First-principles data

crystal & space group & system & functional & remark & result & experiment \\
\hline
MnP-type platinum silicide (001) & - & 8.9 Å thick layer & LDA & - & electron work function 4.9 eV & PtSi (Pnma): work function = 5.4 eV (300 K) \\
AuSn2 & Pbca & - & PBEsol & - & lattice parameter a 6.930 Å; b-axis lattice constant 7.028 Å; c-axis lattice parameter 11.83 Å; density ρ 10.02 g/cm³; ⟨d_NN⟩ 2.737 Å; shortest interatomic distance 2.733 Å & a = 6.909, b = 7.037, c = 11.789 Å (diffraction, on the paper's own axes), density = 10.07 g/cm³ (ε, orthorhombic) \\
MgZn2O3 & P3m1 & - & PBE & - & lattice parameter a 3.271 Å; c-axis lattice parameter 7.976 Å; density ρ 4.563 g/cm³; ⟨d_NN⟩ 1.995 Å; mean nearest-neighbour (NN) distance of magnesium for a coordination number of 4 1.988 Å & - \\
B4PN3 & - & freestanding sheet & MACE-MPA-0 (machine-learned potential) & doubtful: the cell and its end members may not have kept one structure & E_mix (reference: BN and BP sheets of the same type) 422.6 meV/atom & - \\